cubic spinel CdIn2O4, +1.6% biaxial strain in the (001) plane
functional: SevenNet-l3i5 (machine-learned potential)
volume: 14.6 Å³/atom
lab value: unstrained CdIn2O4 (Fd-3m): volume = 13.75 Å³/atom (diffraction)